First-principles data

Calculations on cubic SrTiO3 in Pm-3m (at 6 GPa) with PBEsol0 yield a calculated band gap of 4.0 eV. In the lab, SrTiO3 (Pm-3m) at ambient pressure shows a band gap of 3.2 eV (powder, photoelectrochemical photocurrent spectrum).

Calculations on Li₂SbVO₆ in No. 148 (lattice fixed to that of Li₂SbNbO₆) with vdW-DF-C09 (remark: without LO-TO splitting) yield a highest zone-center phonon of 715 cm⁻¹.

With DFT (PBEsol), we obtain for NbTi₃O₈ in No. 10 ((010) in-plane biaxial strain of +1%, no out-of-plane cell relaxation) an energy relative to the unstrained cell of 2.841 meV/atom and a mean in-plane stress, positive in tension of 4.630 GPa.

With SevenNet-0 (machine-learned potential), we obtain for sulfur in No. 154 (remark: doubtful: it relaxed to a cell whose proportions differ from the given one's by over 8%) a bulk modulus of 4 GPa. As measured, S (Fddd) has a bulk modulus of 7.8 GPa (298 K).

With DFT (LDA), we obtain for ordered TaSi₁.₅Ge₀.₅ in No. 38 a calculated band gap of 0.0 eV. When TaSi1.5Ge0.5 (alloy) is measured, the band gap is 0 eV (metallic, no gap).

With DFT (PBE), we obtain for magnesium germanium phosphide in No. 33 a calculated smallest direct gap of 1.585 eV. In experiments on MgGeP2 (sphalerite, F-43m), the band gap is 2.0 eV.

With r²SCAN+rVV10, we obtain for ordered Cd₀.₅Zn₀.₅O in No. 115 (ε_[100] = +1.5%, uniaxial) a volume of 14 Å³ per atom.

With DFT (PBEsol), we obtain for Sr₂BN₂I in No. 166 a static dielectric constant of 8.

With DFT (PBEsol), we obtain for GeTi₃C₃Sn in No. 47 a formation energy of 0.1 eV per atom.

With AM05, we obtain for Sc2AlN3 in P-3m1 a lowest optical phonon at the zone centre (negative if imaginary) of 187.1 cm⁻¹.

With HSE06@PBE, we obtain for InGaAl₂Sb₄ in No. 8 (ε_[001] = -0.5%, uniaxial) a calculated smallest direct gap of 1.095 eV.

With hybrid DFT (HSE06), we obtain for h-ScN in P63/mmc a calculated band gap of 1.5 eV. Experimentally, ScN (Fm-3m) has a band gap of 0.9 eV.

Calculations on SrFCl in No. 194 (lattice fixed to that of SrFBr) with SevenNet-l3i5 (machine-learned potential) yield a lowest optical phonon at the zone centre (negative if imaginary) of -36.19 cm⁻¹.

Calculations on ordered In₁.₅Ga₀.₅O₃ in No. 146 with DFT (PBE) yield a volume of 12 Å³ per atom.

With SevenNet-l3i5 (machine-learned potential), we obtain for Mn₄FeNiB₄ in No. 12 a shear modulus (Hill average) of 81.06 GPa, a Young's modulus (Hill average) of 212.9 GPa, a Poisson's ratio (Hill average) of 0.313, a longitudinal speed of sound in a polycrystal of 6.532 km/s, a transverse speed of sound in a polycrystal of 3.408 km/s and an elastic Debye temperature of 546.1 K.

With HSE06@PBE, we obtain for Li₂TaNbO₆ in No. 148 (+3% uniaxial deformation along [112̄0], cell otherwise fixed) a calculated smallest direct gap of 4.714 eV.

Calculations on In₆AlAs₇ in No. 119 with SevenNet-0 (machine-learned potential) yield a formation energy of -0.3 eV per atom.

Calculations on SiSn in R3m (-3% biaxial strain in the (0001) plane) with SCAN yield a hole mass (harmonic mean over directions) of 0.149 m_e.

Calculations on Zr₃Mo₂N₅ in No. 166 (-1.5% (0001) biaxial strain) with DFT (PBEsol) yield a strain normal to the (0001) plane of 1.618 %.

With DFT (PBEsol), we obtain for ordered TiSe₀.₅S₀.₅ in No. 187 a formation energy of -1.4 eV per atom.

With EAM (force field), we obtain for PtNi₂ in No. 139 a volume of 12 Å³ per atom.

With r²SCAN+D3(BJ), we obtain for rock-salt germanium carbide (remark: doubtful: it includes the strain energy of another functional's geometry) an energy relative to the P63/mmc structure of 350.9 meV/atom.

With vdW-DF-cx, we obtain for 2H-molybdenum ditelluride (+2% uniaxial deformation along [112̄0], cell otherwise fixed) an energy relative to the unstrained cell of 4.008 meV/atom and a uniaxial stress, positive in tension of 2.458 GPa.

Calculations on Ga2AlSbAs2 in P3m1 with PET-OMat-S+D3(BJ) (machine-learned potential) yield a volume of 25 Å³ per atom.

Calculations on Sb₂BP₂As in No. 8 with PBE+D3(BJ) yield a volume of 22 Å³ per atom.

Calculations on ordered Ge₀.₇₅Si₀.₂₅O₂ in No. 65 (+1.5% (100) biaxial strain) with rigid-ion Morse (force field) yield a volume of 9 Å³ per atom.

With DFT (PBEsol), we obtain for SrSn₂As₂ in No. 166 ((0001) in-plane biaxial strain of +1.6%, no out-of-plane cell relaxation) (remark: without LO-TO splitting) a highest zone-center phonon of 180 cm⁻¹.

With HSE06@PBE, we obtain for LiHS in Pcca a calculated smallest direct gap of 4.589 eV.

Calculations on rutile vanadium dioxide with DFT (PBE) yield a density of 4.602 g/cm³, a mean distance to the nearest neighbour of 1.925 Å, a lattice constant a of 4.588 Å, a lattice constant c of 2.843 Å and a mean distance from the V site to its 6 nearest neighbours of 1.932 Å. Experimentally, it has a density of 4.65 g/cm³ (C4 (rutile type)) and a = 4.54 Å (rutile, X-ray diffraction).

With DFT (PBE), we obtain for Fe₅Co₃PtNi in No. 38 a density of states within about 0.2 eV of the Fermi level of 0.924 states/eV per atom, a spin polarisation near the Fermi level of -53.58 % and a largest spin moment on one atom of 2.719 μB.

With DFT (PBE), we obtain for Ta₂NbN₃ in No. 189 (ε_[0001] = +1%, uniaxial) a density of states within about 0.4 eV of the Fermi level of 0.107 states/eV per atom.

With rigid-ion Morse (force field), we obtain for SnGeSi2O8 in Immm (-1% uniaxial strain along [100]) an energy relative to the unstrained cell of 1.088 meV/atom and a uniaxial stress, positive in tension of -3.719 GPa.